Calculated properties

| Formula | Symmetry | Case | Method | Remark | Result | measured |
|---|---|---|---|---|---|---|
| Pt | - | - | PBEsol | - | elastic constant C44 78.12 GPa; melting point 1868 K; Poisson's ratio (Hill average) 0.394; longitudinal speed of sound in a polycrystal 4.186 km/s; transverse speed of sound in a polycrystal 1.750 km/s; elastic Debye temperature 238.8 K | C44 = 76.5 GPa (fcc), melting point = 2045 K (cubic), Poisson's ratio = 0.38 (293 K), longitudinal speed of sound = 4.15 km/s, transverse speed of sound = 1.7 km/s, Debye temperature = 230 K (approximate value) |
| Cs₃BrI₂ | I4/mmm, tetragonal | - | SevenNet-l3i5 (machine-learned potential) | - | elastic constant C44 0.84 GPa | - |
| TaTi₂N₃ | P-6m2, hexagonal | - | MACE-MPA-0 (machine-learned potential) | - | elastic constant C44 58.02 GPa; Poisson's ratio (Hill average) 0.315; longitudinal speed of sound in a polycrystal 7.543 km/s; transverse speed of sound in a polycrystal 3.922 km/s; elastic Debye temperature 602.6 K | - |
| Ga₅AlAs₅Sb | P3m1, trigonal | - | r²SCAN | - | elastic constant C44 35.04 GPa | - |
| Sn₂GeSeTe₂ | P-3m1, trigonal | - | LDA | doubtful | elastic constant C44 59.98 GPa; Poisson's ratio (Hill average) 0.233; longitudinal speed of sound in a polycrystal 4.064 km/s; transverse speed of sound in a polycrystal 2.397 km/s; elastic Debye temperature 261.8 K | - |
| NbPt₃ | Pm-3m, cubic | - | LDA | - | elastic constant C44 104.3 GPa; Poisson's ratio (Hill average) 0.355; longitudinal speed of sound in a polycrystal 4.760 km/s; transverse speed of sound in a polycrystal 2.254 km/s; elastic Debye temperature 305.2 K | - |
| ZrSi₅N₈ | R-3m, rhombohedral | - | MACE-MPA-0 (machine-learned potential) | - | elastic constant C44 171.8 GPa; Poisson's ratio (Hill average) 0.210; longitudinal speed of sound in a polycrystal 10.65 km/s; transverse speed of sound in a polycrystal 6.451 km/s; elastic Debye temperature 1005 K | - |
| Mg₂TiGeO₆ | R3, rhombohedral | - | SevenNet-l3i5 (machine-learned potential) | - | elastic constant C44 69.70 GPa; Poisson's ratio (Hill average) 0.292; longitudinal speed of sound in a polycrystal 7.976 km/s; transverse speed of sound in a polycrystal 4.323 km/s; elastic Debye temperature 659.4 K | - |
| purple gold (AuAl₂) | - | - | PBE | - | elastic constant C44 49.55 GPa | - |
| HfSiC₂ | P3m1, trigonal | - | SevenNet-0 (machine-learned potential) | - | elastic constant C44 37.21 GPa; Poisson's ratio (Hill average) 0.363 | - |
| Li₂SnWO₆ | R3, rhombohedral | - | PET-OMat-S+D3(BJ) (machine-learned potential) | - | elastic constant C44 88.76 GPa; Poisson's ratio (Hill average) 0.242; longitudinal speed of sound in a polycrystal 6.179 km/s; transverse speed of sound in a polycrystal 3.604 km/s; elastic Debye temperature 541.9 K | - |
| Ga2Al3N4As | R3m | - | PET-OMAD-S (machine-learned potential) | - | elastic constant C44 54.07 GPa | - |
| CaZrCo₁₀ | P6/mmm, hexagonal | - | PET-OMat-S (machine-learned potential) | - | elastic constant C44 49.81 GPa; Poisson's ratio (Hill average) 0.390; longitudinal speed of sound in a polycrystal 4.911 km/s; transverse speed of sound in a polycrystal 2.083 km/s; elastic Debye temperature 295.3 K | - |
| Hg₅SSe₂Te₂ | R3m, rhombohedral | - | PBEsol | doubtful | elastic constant C44 12.11 GPa; Poisson's ratio (Hill average) 0.388; longitudinal speed of sound in a polycrystal 2.815 km/s; transverse speed of sound in a polycrystal 1.205 km/s; elastic Debye temperature 130.0 K | - |
| CrTiHfN₃ | P3m1, trigonal | - | SevenNet-l3i5 (machine-learned potential) | - | elastic constant C44 80.63 GPa; Poisson's ratio (Hill average) 0.347; longitudinal speed of sound in a polycrystal 5.653 km/s; transverse speed of sound in a polycrystal 2.735 km/s; elastic Debye temperature 424.6 K | - |
| Hg₆S₂Se₃Te | P3m1, trigonal | on the lattice of Cd6S2Se3Te | PET-MAD-S 1.6 (machine-learned potential) | - | elastic constant C44 9.58 GPa; Poisson's ratio (Hill average) 0.395; longitudinal speed of sound in a polycrystal 2.982 km/s; transverse speed of sound in a polycrystal 1.243 km/s; elastic Debye temperature 136.9 K | - |
| In5GaAlN7 | R3m | - | MACE-MPA-0 (machine-learned potential) | - | elastic constant C44 45.72 GPa | - |
| ScIrSi₃ | I4mm, tetragonal | - | SevenNet-0 (machine-learned potential) | - | elastic constant C44 20.65 GPa; Poisson's ratio (Hill average) 0.418; longitudinal speed of sound in a polycrystal 4.908 km/s; transverse speed of sound in a polycrystal 1.839 km/s; elastic Debye temperature 245.8 K | - |
| In3GaSb4 | R3m | - | MACE-MPA-0 (machine-learned potential) | - | elastic constant C44 15.96 GPa; Poisson's ratio (Hill average) 0.309; Vickers hardness (empirical estimate) 2.816 GPa; longitudinal speed of sound in a polycrystal 3.527 km/s; transverse speed of sound in a polycrystal 1.856 km/s; elastic Debye temperature 189.7 K | - |
| MgCd₂ZnTe₄ | P3m1, trigonal | - | PET-OMat-S+D3(BJ) (machine-learned potential) | - | elastic constant C44 10.60 GPa; Poisson's ratio (Hill average) 0.355; longitudinal speed of sound in a polycrystal 3.318 km/s; transverse speed of sound in a polycrystal 1.571 km/s; elastic Debye temperature 164.7 K | - |
| Pd₂AgBi | Fm-3m, cubic | - | PBE | - | elastic constant C44 44.53 GPa; Poisson's ratio (Hill average) 0.392 | - |
| MnCl2 | P-3m1 | - | rVV10 | not the ground state | elastic constant C44 6.65 GPa; largest spin moment on one atom 4.373 μB | - |
| Be₂TaVP₂ | P-6m2, hexagonal | - | MACE-MPA-0 (machine-learned potential) | doubtful: it relaxed to a cell whose proportions differ from the given one's by over 8% | elastic constant C44 168.2 GPa; Poisson's ratio (Hill average) 0.164; longitudinal speed of sound in a polycrystal 6.852 km/s; transverse speed of sound in a polycrystal 4.343 km/s; elastic Debye temperature 644.3 K | - |
| fcc Y | Fm-3m | - | PBEsol | - | elastic constant C44 34.89 GPa | - |
| CaHgGeSe₃ | P-6, hexagonal | - | MACE-MPA-0 (machine-learned potential) | - | elastic constant C44 5.02 GPa; Poisson's ratio (Hill average) 0.429 | - |
| Ti₂MoC₂Si | P6₃mc, hexagonal | - | PET-MAD-S 1.6 (machine-learned potential) | - | elastic constant C44 155.0 GPa | - |
| Co₂CuAl₂ | R-3m, rhombohedral | - | PET-OMat-S (machine-learned potential) | - | elastic constant C44 69.13 GPa; Poisson's ratio (Hill average) 0.315; longitudinal speed of sound in a polycrystal 5.751 km/s; transverse speed of sound in a polycrystal 2.991 km/s; elastic Debye temperature 427.6 K | - |
| LiScTe2 | R3m | - | SevenNet-0 (machine-learned potential) | - | elastic constant C44 6.68 GPa | - |
| Ru | Fm-3m, cubic | - | r²SCAN | - | elastic constant C44 258.2 GPa; Poisson's ratio (Hill average) 0.254; longitudinal speed of sound in a polycrystal 6.913 km/s; transverse speed of sound in a polycrystal 3.967 km/s; elastic Debye temperature 550.2 K | Ru (P63/mmc): transverse speed of sound = 3.93 km/s (single crystal, 295 K); Ru (hcp, P63/mmc): Poisson's ratio = 0.25 (298 K, annealed), longitudinal speed of sound = 6530 m/s (293 K); Ru (hexagonal, P63/mmc): Debye temperature = 600 K |
| Cu | - | - | PBE | - | elastic constant C44 76.68 GPa | C44 = 75.7 GPa (fcc) |
| LaAl₆ | P4/nbm, tetragonal | - | MACE-MPA-0 (machine-learned potential) | - | elastic constant C44 25.48 GPa; Poisson's ratio (Hill average) 0.359; longitudinal speed of sound in a polycrystal 5.545 km/s; transverse speed of sound in a polycrystal 2.601 km/s; elastic Debye temperature 318.9 K | - |
| Ag₂BC₂ | I4/mmm, tetragonal | - | SevenNet-l3i5 (machine-learned potential) | - | elastic constant C44 2.77 GPa; Poisson's ratio (Hill average) 0.443 | - |